Calculated properties

tetragonal perovskite O3PbTi, gallium atom occupying a lead lattice site (GaPb), 25% Ga by DFT (r2SCAN) (remark: doubtful: two programs disagree under PBEsol) => max. atomic spin moment m_s 0.392 Bohr magnetons
FSSm (space group P4/nmm), (100) face, 3.9 Å film by hybrid DFT (HSE06) => max. atomic spin moment m_s 4.966 Bohr magnetons
Co2HfSc (space group P4/mmm), (110) face, 6.6 Å film by DFT (PBEsol) => max. atomic spin moment m_s 0.000 Bohr magnetons
Al4O7V (space group Cmcm) by LDA+U => max. atomic spin moment m_s 2.710 Bohr magnetons
Ag2Cu2O6Te (space group C2/m) by DFT (r2SCAN) (remark: not the ground state) => max. atomic spin moment m_s 0.669 Bohr magnetons
CoTeMoO6 (space group P21212), sheet, 1 layer by PBEsol+SOC (remark: not the ground state) => max. atomic spin moment m_s 2.585 Bohr magnetons, largest magnitude of the atomic orbital moment μ_L 0.154 Bohr magnetons
F6MgMnTl2 (space group Fm-3m), sulfur atom occupying a fluorine lattice site (SF), 1 in 18 by DFT (PBEsol) => max. atomic spin moment m_s 4.327 Bohr magnetons
Br6Cs2U (space group Fm-3m) by DFT (PBEsol) => max. atomic spin moment m_s 1.929 Bohr magnetons
O8SrV3 (space group C2/m), (110) face, 4.7 Å film by DFT (LDA) => max. atomic spin moment m_s 0.803 Bohr magnetons
CmO2 (space group Fm-3m), (111) surface, 9.3 Å film by DFT (r2SCAN) => max. atomic spin moment m_s 5.968 Bohr magnetons
Fe2NpSi2 (space group I4/mmm), (100) face, 7.8 Å film by DFT (LDA) (remark: doubtful: the result may have an error that comes from the set-up or the analysis) => max. atomic spin moment m_s 3.091 Bohr magnetons
Al2Ga3N8Sc3 (space group P-4), neutral nitrogen vacancy (VN) (next to 1 Al, 2 Ga and 1 Sc), 32-atom cell by DFT (r2SCAN) => max. atomic spin moment m_s 0.108 Bohr magnetons
Ag2Cu4Ni (space group I4mm), (100) face, 4.1 Å film by DFT (LDA) => max. atomic spin moment m_s 0.567 Bohr magnetons
K4MnCl6 (space group Im-3m) by TM => max. atomic spin moment m_s 4.463 Bohr magnetons
CoGeW (space group P31m), tin atom occupying a germanium lattice site (SnGe) (9-fold site), 1 in 9 by hybrid DFT (HSE06) => max. atomic spin moment m_s 1.697 Bohr magnetons
In2O6VZn (space group P1) by DFT (PBEsol) => max. atomic spin moment m_s 0.769 Bohr magnetons
ZrVI6 (space group P-31m) by rVV10 (remark: not the ground state) => max. atomic spin moment m_s 2.538 Bohr magnetons
Cs2Sb (space group Pnma), neutral cesium vacancy (VCs) (11-fold site), 48-atom cell by r²SCAN+rVV10 (remark: doubtful: the result may have an error that comes from the set-up or the analysis) => max. atomic spin moment m_s 0.066 Bohr magnetons
BaCoO3 (space group Cmcm), (100) face, 5.7 Å film by r²SCAN+rVV10 => max. atomic spin moment m_s 2.001 Bohr magnetons
BaBiO3 (space group R3), selenium atom occupying a bismuth lattice site (SeBi) (site 2 of 2), 1 in 8 by DFT (PBEsol) => max. atomic spin moment m_s 0.126 Bohr magnetons
ITeV (space group P21/m), nanosheet, 2 layers by DFT (LDA) => max. atomic spin moment m_s 1.871 Bohr magnetons
FePO4 (space group C2) by DFT (PBEsol) => max. atomic spin moment m_s 3.725 Bohr magnetons [lab value: FePO4 (Pnma): ordered moment = 4.15 μB (for Fe, at 2 K, by neutron diffraction, on a powder)]
Br5Li2Mn (space group Cm) by MGGAC => max. atomic spin moment m_s 3.944 Bohr magnetons
LiNbO6Sc2 (space group R3), tungsten atom occupying a niobium lattice site (WNb), 1 in 4 by BEEF-vdW (remark: doubtful: differences from other cells or methods may come from unequal k-meshes, smearings or other settings) => max. atomic spin moment m_s 0.563 Bohr magnetons